{"compound": "WFe4NiAl4", "space_group": "P4/nmm", "method": "DFT (PBEsol)", "magnetization M [μB per atom]": 0.0}
{"compound": "InBi", "space_group": "P4/nmm", "method": "r²SCAN+rVV10", "crystal density [g cm⁻³]": 8.82, "formation energy ΔEcp relative to the most competing phases [meV per atom]": 12, "cohesive energy (E_coh) [eV/atom]": 2.62, "density of states at the Fermi level [per eV per atom]": 0.23}
{"compound": "K2PtBr6", "space_group": "I4/m", "method": "r²SCAN+rVV10", "cell volume per atom [Å^3/atom]": 29, "observed": "K2PtBr6 (Fm-3m): volume 30.80 Å³/atom (diffraction)"}
{"compound": "Rb2NaSbF6", "space_group": "Fm-3m", "method": "r2SCAN meta-GGA", "heat of formation [eV/atom]": -2.8}
{"compound": "Hf3Pb2C2", "space_group": "R-3m", "system": "non-spin-polarized", "method": "r2SCAN meta-GGA", "compression modulus [GPa]": 85}
{"compound": "Li2ZnSiO4", "space_group": "Cmc2_1", "method": "r2SCAN meta-GGA", "magnetization M [μB per atom]": 0.0}
{"compound": "RuO(PO4)", "space_group": "C2/c", "method": "DFT (PBE)", "cell volume per atom [Å^3/atom]": 13}
{"compound": "Li5Pt2H10", "space_group": "P4/m", "method": "r2SCAN meta-GGA", "cell volume per atom [Å^3/atom]": 10}
{"compound": "NbVF6", "space_group": "P-1", "method": "r²SCAN+U+rVV10", "maximum atomic magnetic moment μ_max [μB]": 2.20, "μ_0M_s [T]": 0.43, "energy gain of the FM state over the most stable alternative spin configuration [meV per magnetic atom]": 3}
{"compound": "Mn3InO4", "space_group": "P-43m", "method": "r2SCAN meta-GGA", "cell volume per atom [Å^3/atom]": 14}
{"compound": "ScWRe", "space_group": "Imma", "method": "r2SCAN meta-GGA", "minimum directional plasma frequency [eV]": 4.98, "largest principal value of the plasma frequency tensor [eV]": 5.11, "root mean square Fermi velocity [10⁵ m/s]": 5.64, "resistivity scaling figure of merit ρ0 × λ [10⁻¹⁶ Ω m²]": 11.5, "ρ × λ (best axis) [10⁻¹⁶ Ω m²]": 11.3, "resistivity × electron MFP, worst axis [10⁻¹⁶ Ω m²]": 11.8}
{"compound": "Mn3AlN", "space_group": "Pm-3m", "method": "r2SCAN meta-GGA", "cell volume per atom [Å^3/atom]": 12}
{"compound": "Mo2Cr3Si", "space_group": "P63/mmc", "system": "double counting: fixed, kelvin: 600", "method": "PBEsol+DMFT at 600 K with a fixed double counting, paramagnetic", "DMFT-calculated electronic gap of the paramagnet [eV]": 0.0, "DMFT mass renormalization": 1.2, "DMFT Sommerfeld coefficient Cel/T per formula unit [mJ/(mol K²)]": 16.1, "largest dynamically screened local magnetic moment along a single axis in the paramagnetic phase (DMFT) [μB]": 0.2, "max. local √⟨m_z²⟩ (DMFT) [μB]": 1.93}
{"compound": "NiTi3S6", "space_group": "P-31c", "method": "r2SCAN meta-GGA", "magnetization M [μB per atom]": 0.0}
{"compound": "CaHg2F6", "space_group": "P-62m", "system": "start: r²SCAN", "method": "G0W0@r²SCAN", "lowest direct QP gap from one-shot GW starting from r2SCAN [eV]": 4.41, "energy difference between the lowest direct and fundamental quasiparticle gaps (G₀W₀, r²SCAN starting point) [eV]": 0.06}
{"compound": "La(SO4)I", "space_group": "P-1", "method": "BEEF-vdW", "cell volume per atom [Å^3/atom]": 19}